{"formula": "Rb2ZrF6", "sg": "P-3m1", "xc": "hybrid DFT (HSE06)", "ΔHf [eV atom⁻¹]": -3.55}
{"formula": "AgBiP2S6", "sg": "P-1", "case": "lattice parameters and atomic positions from r2SCAN+rVV10", "experiment": "band gap = 1.7 eV (powder, 295 K, diffuse reflectance)", "xc": "G0W0@r2SCAN", "calculated bandgap energy [eV]": 2.07}
{"formula": "Tl4PbTe3", "sg": "I4/mcm", "experiment": "volume = 31.96 Å³/atom (diffraction)", "xc": "r2SCAN+D4", "average volume per atom [Å^3/atom]": 32.8}
{"formula": "Ba5Ta4O15", "sg": "P-3m1", "experiment": "volume = 14.23 Å³/atom (diffraction)", "xc": "DFT (r2SCAN)", "average volume per atom [Å^3/atom]": 14.5}